Computed values

When Fe5CoP2 [C2] is calculated with DFT (PBE), the volume is 11.1 Å³ per atom. We ran DFT (r2SCAN) on GeSi2O6 [C2] and found that its volume is 12.9 Å³ per atom. In experiments on CaCO3 (R-3c), the volume is 12.26 Å³/atom (diffraction). We ran r2SCAN+rVV10 on calcite CaCO3 and found that its volume is 12.1 Å³ per atom. When Pb2Cu2F15 [P-1] is calculated with DFT (PBE), the volume is 17.1 Å³ per atom. As measured, Cu2Mn3O8 (C2/m) has a volume of 10.04 Å³/atom (diffraction). We ran r2SCAN+U on Cu2Mn3O8 [C2/m] and found that its volume is 10.1 Å³ per atom. We ran DFT (r2SCAN) on Cs2NaTaS4 [Cmc21] and found that its volume is 35.0 Å³ per atom. When Na4CdP2 [R-3m] is calculated with DFT (r2SCAN), the volume is 26.3 Å³ per atom. When TlCdICl2 [Pnma] is calculated with DFT (r2SCAN), the volume is 30.4 Å³ per atom. When Ag2InGaTe4 [I-4] is calculated with hybrid DFT (HSE06), the volume is 32.5 Å³ per atom. When Na4MoFe2As4 [I-42m] is calculated with r2SCAN+rVV10, the volume is 20.5 Å³ per atom. We ran DFT (r2SCAN) on Hf3Sn [Pm-3m] and found that its volume is 21.5 Å³ per atom. Experimentally, CaAuSb (P63/mmc) has a volume of 23.85 Å³/atom (diffraction). When CaAuSb [P63mc] is calculated with DFT (PBEsol), the volume is 23.7 Å³ per atom. When Sb(AsF6)F2 (P21/m) is measured, the volume is 15.48 Å³/atom (diffraction). When Sb(AsF6)F2 [P1] is calculated with r2SCAN+D3, the volume is 14.0 Å³ per atom. We ran DFT (r2SCAN) on NbPN3 [C2/c] and found that its volume is 10.5 Å³ per atom. We ran DFT (r2SCAN) on PaIr2 [Fd-3m] and found that its volume is 17.8 Å³ per atom. We ran DFT (PBEsol) on SrZnH4 [P21/m] and found that its volume is 11.4 Å³ per atom. We ran DFT (PBE) on cubic perovskite SrFeO3 and found that its volume is 11.3 Å³ per atom. Experiment gives Ag2PdO2 (Immm) a volume of 13.56 Å³/atom (diffraction). We ran DFT (r2SCAN) on Ag2PdO2 [Immm] and found that its volume is 13.6 Å³ per atom. When Ta2BC [Pmmn] is calculated with DFT (r2SCAN), the volume is 11.2 Å³ per atom. When Ba2Mn2As3F [Imm2] is calculated with DFT (r2SCAN), the volume is 23.8 Å³ per atom. When K5V10O4F17 [Cmm2] is calculated with r2SCAN+U, the volume is 13.2 Å³ per atom. Experiment gives AgSbO3 (Fd-3m) a volume of 13.44 Å³/atom (298 K, diffraction). When AgSbO3 [Im-3] is calculated with DFT (r2SCAN), the volume is 12.0 Å³ per atom. We ran DFT (r2SCAN) on RhInSn [F-43m] and found that its volume is 21.0 Å³ per atom. We ran DFT (r2SCAN) on SrNiIr [Imma] and found that its volume is 17.8 Å³ per atom. We ran r2SCAN+rVV10 on LiV2O2F [I4/mmm] and found that its volume is 9.4 Å³ per atom. When RbMoNS2 [Cmcm] is calculated with r2SCAN+rVV10, the volume is 24.8 Å³ per atom. When LiGaF4 [C2221] is calculated with DFT (r2SCAN), the volume is 11.6 Å³ per atom. We ran DFT (r2SCAN) on Mn5N2 [I4/mmm] and found that its volume is 11.5 Å³ per atom. In experiments on CeIr5 (P6/mmm), the volume is 17.43 Å³/atom (diffraction). We ran DFT (PBE) on CeIr5 [F-43m] and found that its volume is 17.1 Å³ per atom. We ran DFT (r2SCAN) on MgZrO3 [R-3] and found that its volume is 11.6 Å³ per atom. When LiOsO3 [R32] is calculated with DFT (r2SCAN), the volume is 10.6 Å³ per atom. When Tl3NbTe4 [I-42m] is calculated with r2SCAN+rVV10, the volume is 39.0 Å³ per atom.